First-principles data

RbLiSe (space group #129), neutral lithium antisite on the selenium site, vs. pure elements, 24 atoms/cell by PBEsol+D3(BJ) (remark: doubtful: it includes the strain energy of another functional's geometry) => E_f 5.45 eV
Ag2WSe4, niobium dopant on a tungsten site in a sheet, 1 of 4 replaced by N12-SX => theoretical widest band gap in the vicinity of the Fermi level 1.473 eV, maximum site-projected spin moment 0.067 μB
Zr2AuB2 (space group Cmmm), (110) surface, 12.2 Å film by r2SCAN+SOC => electronic DOS in a window of about ±0.2 eV centered on the Fermi energy 0.428 states/eV per atom
α-cristobalite SiO2 (space group P41212), (001) surface, 7.0 Å film by PBEsol => theoretical smallest valence-to-conduction band gap at the same k-point 3.631 eV; vs expt.: bulk SiO2 (P42/mnm): optical gap = 8.75 eV (single crystal, 290 K, optical absorption threshold)
Sr3FeN3 (space group #176), neutral lithium in an interstitial position, vs. pure elements, 28 atoms/cell by PBEsol => E_f 1.41 eV
LaAg2Zn (space group #166) by PET-OMAD-S (machine-learned potential) => cell volume per atom 22.1 A^3/atom
HfO (space group P-62m) by r2SCAN+rVV10 => cell volume per atom 12.3 A^3/atom
Ti3CoAl8 (space group P2/m), neutral Al vacancy (site 3 of 5), 24-atom cell, from the pure elements by MACE-MPA-0 (machine-learned potential) => E_f 1.76 eV
CoCrAs2 (space group Pmn21), (010) surface, 10.7 Å film by PBEsol => work function 4.69 eV
InGaAl3Sb5 (space group #8), (010) surface, 8.8 Å thick by r²SCAN => VBM depth below vacuum 5.00 eV
InAl3P2SbAs (space group #8) by PET-MAD-S 1.6 (machine-learned potential) => bulk modulus K 65 GPa
UReB4 (space group #65) by r²SCAN => cell volume per atom 10.2 A^3/atom
Co3Zn (space group #187), (11-20) surface, 6.3 Å thick by HSE12s => theoretical band gap 0.00 eV
TaPt2 (space group #139) by PBEsol => electronic DOS in a window of about ±0.4 eV centered on the Fermi energy 0.398 states/eV per atom
CuMoO4-III (space group P-1), As substituting for Cu, 1 in 4 by r²SCAN (remark: not the ground state) => ΔE_sub -0.11 eV
GaAlAsSb (space group #8), (010) surface, 5.3 Å thick by r²SCAN => theoretical band gap 0.00 eV